DFT results

MgScNO [P4/mmm], at 3 GPa | PBEsol on HSE06 bands+SOC (remark: doubtful) | mean mobility of electrons over crystal directions at room temperature: 528.6 cm2/V·s | electron mobility (⊥ c, 300 K): 767.2 cm2/V·s | electron mobility along the c axis at room temperature: 51.42 cm2/V·s | 300 K hole mobility μ<sub>p</sub>, avg. over crystal directions: 340.7 cm2/V·s | μ<sub>h</sub>,ab (300 K): 490.1 cm2/V·s | μ<sub>h</sub> along c at room temperature: 41.88 cm2/V·s
ScInN2 [C2/m], -1.2% uniaxial strain along [001] | PBEsol on HSE06 bands+SOC | mean mobility of electrons over crystal directions at room temperature: 219.3 cm2/V·s | μ<sub>n</sub> (∥ stress, 300 K): 143.2 cm2/V·s | electron mobility μ<sub>e</sub> at room temperature averaged over directions normal to the stress axis: 257.4 cm2/V·s
PdMg<sub>2</sub>O<sub>4</sub> [Cmmm] | PBEsol on HSE06 bands+SOC | mean mobility of electrons over crystal directions at room temperature: 57.20 cm2/V·s
half-Heusler SnRhTa | PBEsol on HSE06 bands+SOC | mean mobility of electrons over crystal directions at room temperature: 370.0 cm2/V·s | average electron mobility μ<sub>e</sub> parallel to the strain plane at room temperature: 370.0 cm2/V·s | μ<sub>n</sub> (300 K, normal to strain plane): 370.0 cm2/V·s | 300 K hole mobility μ<sub>p</sub>, avg. over crystal directions: 38.98 cm2/V·s | hole mobility at room temperature averaged over directions in the strained plane: 38.98 cm2/V·s | out-of-plane hole mobility at room temperature (normal to the strain plane): 38.98 cm2/V·s
AlGaInP<sub>3</sub> [P3m1] | PBEsol on HSE06 bands+SOC | mean mobility of electrons over crystal directions at room temperature: 678.4 cm2/V·s | electron mobility (⊥ c, 300 K): 830.7 cm2/V·s | electron mobility along the c axis at room temperature: 373.9 cm2/V·s | 300 K hole mobility μ<sub>p</sub>, avg. over crystal directions: 152.4 cm2/V·s | μ<sub>h</sub>,ab (300 K): 207.3 cm2/V·s | μ<sub>h</sub> along c at room temperature: 42.54 cm2/V·s
ZnLiCsSe<sub>2</sub> [I-4m2] | PBEsol on HSE06 bands+SOC (remark: doubtful) | mean mobility of electrons over crystal directions at room temperature: 136.3 cm2/V·s | electron mobility (⊥ c, 300 K): 147.4 cm2/V·s | electron mobility along the c axis at room temperature: 114.2 cm2/V·s
Ga<sub>2</sub>O<sub>3</sub> [R3m], (0001) in-plane biaxial strain of -1% | PBEsol on HSE06 bands+SOC | mean mobility of electrons over crystal directions at room temperature: 183.5 cm2/V·s | average electron mobility μ<sub>e</sub> parallel to the strain plane at room temperature: 194.2 cm2/V·s | μ<sub>n</sub> (300 K, normal to strain plane): 162.2 cm2/V·s; vs expt.: Ga2O3 (β, C2/m): electron mobility = 152 cm²/(V s) (single crystal, 298 K, Hall mobility, n-type, highest reported for bulk crystals)
ordered SrSe<sub>0.5</sub>Te<sub>0.5</sub> [R3m] | PBEsol on HSE06 bands+SOC | mean mobility of electrons over crystal directions at room temperature: 33.09 cm2/V·s | electron mobility (⊥ c, 300 K): 37.01 cm2/V·s | electron mobility along the c axis at room temperature: 25.27 cm2/V·s
Zn<sub>2</sub>SrAs<sub>2</sub> [P-3m1] | PBEsol on HSE06 bands+SOC | mean mobility of electrons over crystal directions at room temperature: 309.8 cm2/V·s | electron mobility (⊥ c, 300 K): 459.4 cm2/V·s | electron mobility along the c axis at room temperature: 10.57 cm2/V·s | 300 K hole mobility μ<sub>p</sub>, avg. over crystal directions: 266.8 cm2/V·s | μ<sub>h</sub>,ab (300 K): 329.2 cm2/V·s | μ<sub>h</sub> along c at room temperature: 142.1 cm2/V·s
PbO [Imm2], -0.8% biaxial strain in the (001) plane | PBEsol on HSE06 bands+SOC | mean mobility of electrons over crystal directions at room temperature: 76.18 cm2/V·s | average electron mobility μ<sub>e</sub> parallel to the strain plane at room temperature: 84.23 cm2/V·s | μ<sub>n</sub> (300 K, normal to strain plane): 60.07 cm2/V·s; vs expt.: unstrained PbO (P4/nmm): electron mobility = 100 cm²/(V s) (300 K, Hall mobility, Hall effect)
AlGa<sub>2</sub>P<sub>3</sub> [I-4m2], (001) in-plane biaxial strain of +3% | PBEsol on HSE06 bands+SOC | mean mobility of electrons over crystal directions at room temperature: 350.3 cm2/V·s | average electron mobility μ<sub>e</sub> parallel to the strain plane at room temperature: 475.8 cm2/V·s | μ<sub>n</sub> (300 K, normal to strain plane): 99.34 cm2/V·s | 300 K hole mobility μ<sub>p</sub>, avg. over crystal directions: 455.0 cm2/V·s | hole mobility at room temperature averaged over directions in the strained plane: 369.5 cm2/V·s | out-of-plane hole mobility at room temperature (normal to the strain plane): 626.1 cm2/V·s
TeSe<sub>2</sub> [C2] | PBEsol on HSE06 bands+SOC | mean mobility of electrons over crystal directions at room temperature: 607.4 cm2/V·s | 300 K hole mobility μ<sub>p</sub>, avg. over crystal directions: 123.2 cm2/V·s